RbNa2NiO2 (space group I4/mmm) | r2SCAN shifted to the HSE06 gap | zero-frequency electronic refractive index 1.79 | optical dielectric constant 3.21 | optical constant n at 589 nm 1.84 | double refraction at long wavelengths 0.060 | Δn(589 nm) 0.073 | Abbe's number 18
AgPdNi (space group No. 129) | DFT-r2SCAN | elastic constant C11 209 GPa | elastic constant C12 103 GPa | elastic constant C13 140 GPa | elastic constant C33 176 GPa | elastic constant C44 72.0 GPa | elastic constant C66 52.5 GPa
La7Rh4Pd (space group Cm) | DFT-r2SCAN | atomic volume 28.2 Å³/atom
C22H16N2O12 (space group No. 2) | r2SCAN+rVV10 | calculated bandgap 3.04 eV
ZnMg8 (space group No. 139) | DFT-r2SCAN | Mg–Mg nearest-neighbor distance 3.02 Å | dNN(Mg–Zn) 3.06 Å
ScTiS (space group P4/nmm) | DFT-r2SCAN | bulk modulus 101 GPa
Al6Ga12Pd (space group No. 148) | DFT-r2SCAN | mean atoms-in-molecules (AIM) basin volume for Pd 21.5 Å³ | mean atoms-in-molecules (AIM) basin volume for Ga 20.4 Å³ | mean atoms-in-molecules (AIM) basin volume for Al 13.3 Å³
Rh4NiLa2Sb3 (space group No. 115) | DFT-r2SCAN | maximum ρλ over the transport axes 46.3 ×10⁻¹⁶ Ω m² | transport spin polarisation 26 %
GeBr2 (space group No. 14) | r2SCAN+rVV10 | atomic volume 29.8 Å³/atom [lab value: volume = 30.49 Å³/atom (diffraction)]
Al2ErGe2 (space group No. 164) | DFT-r2SCAN | atomic volume 20.3 Å³/atom
Lu2NBr3 (space group No. 12) | DFT-r2SCAN | r2SCAN band gap without spin-orbit coupling 2.15 eV
Ni3Na3AsO8 (space group No. 2) | r2SCAN+U | nickel 3d occupation number per atom 8.1 | centroid of the occupied Ni 3d PDOS (E_VBM = 0) -3.43 eV | arsenic 4s occupation number per atom 0.7 | centroid of the occupied As 4s PDOS (E_VBM = 0) -9.74 eV | arsenic 4p occupation number per atom 1.1 | centroid of the occupied As 4p PDOS (E_VBM = 0) -6.03 eV